Computed values

| crystal | space group | case | theory | remark | result | experiment |
|---|---|---|---|---|---|---|
| CoFe2Mn2 | Fmmm, orthorhombic | (010) face, 5.9 Å film | PBEsol | doubtful | WF 4.84 eV | - |
| PtRb4As2 | R-3m, rhombohedral | (11-20) face, 5.8 Å film | r2SCAN | - | mean nearest-neighbour (NN) spacing 2.887 Å; distance between the top and bottom atomic planes of the slab 3.795 Å; closest atom–atom distance 2.340 Å | - |
| ordered MgSe0.5S0.5 | P-4m2, tetragonal | - | MS1 | - | calculated VBM–CBM gap 3.67 eV | - |
| ordered Ta0.5Nb0.5Mo | Cmm2, orthorhombic | - | HSE12s+SOC | - | calculated VBM–CBM gap 0.00 eV | - |
| HgNa3F6 | R3, rhombohedral | substitutional indium on the mercury site, 1 in 4 | PBEsol | doubtful: the average over energy may be far from the value at the Fermi level itself, and can even change the other way | electronic DOS in a window of about ±0.4 eV centered on the Fermi energy 0.415 states/eV per atom | - |
| half-Heusler HfIrSb | F-43m | Y substituting for Hf, 1 in 16 | LDA | doubtful: it includes the strain energy of another functional's geometry | energy of substitution 0.26 eV | - |
| orthorhombic inverse perovskite Sr3SiO | - | - | AM05 | - | calculated min. direct gap 0.265 eV | band gap = 0.84 eV (powder, diffuse reflectance) |
| Sr4PSbICl | P2/m, monoclinic | - | r2SCAN | - | ΔHf -1.73 eV atom⁻¹ | - |
| Mn3N2 | I4/mmm | S substituting for N, 1 in 10 | HSE06 | not the ground state | net spin magnetic moment per cell 46.3 Bohr magnetons; largest atomic spin magnetic moment 3.306 Bohr magnetons | - |
| Sn2SrSe3 | P-3m1, trigonal | - | r2SCAN | - | hole effective mass (harmonic mean over directions) 0.195 m_e | - |
| CrCaNaH6 | F-43m, cubic | substitutional zinc on the chromium site, 1 in 4 | rVV10+SOC | - | net spin magnetic moment per cell 9.999 Bohr magnetons; largest atomic spin magnetic moment 2.759 Bohr magnetons; highest atom-resolved orbital moment mL in absolute value 0.013 Bohr magnetons | - |
| Bi2Si3O9 | P63/m, hexagonal | substitutional selenium on the oxygen site (next to 2 Si), 1 in 18 | HSE06 | - | calculated largest energy gap near the Fermi level 4.114 eV; calculated ε(lowest unoccupied) − ε(highest occupied) 4.114 eV | - |